DFT results

Within DFT-HSE06, anti-rutile Ti2N is found to have a mean atomic volume of 12.1 Å³/atom. Experiment gives Ti2N (P42/mnm) a volume of 12.37 Å³/atom (diffraction).

ordered Sc4ZrMg0.5Zn0.5 [I4/mmm] was studied in r2SCAN+SOC, where its mean atomic volume equals 23.2 Å³/atom.

Within DFT-PBEsol, ordered InP0.6Sb0.4 [I-4m2] is found to have an elastic tensor component C44 of 32.75 GPa, a Poisson's ratio from the Hill-averaged bulk and shear moduli of 0.300, an empirical Vickers hardness estimate of 3.849 GPa, a longitudinal wave speed cL in a polycrystal of 4.122 km s⁻¹, a shear sound speed (polycrystalline) of 2.204 km s⁻¹ and a Debye temperature ΘD from the average sound velocity of 239.1 K.

Within HLE17, Fe2Co2PtNi [P4/mmm] is found to have a net spin moment of 1.72 μB/atom.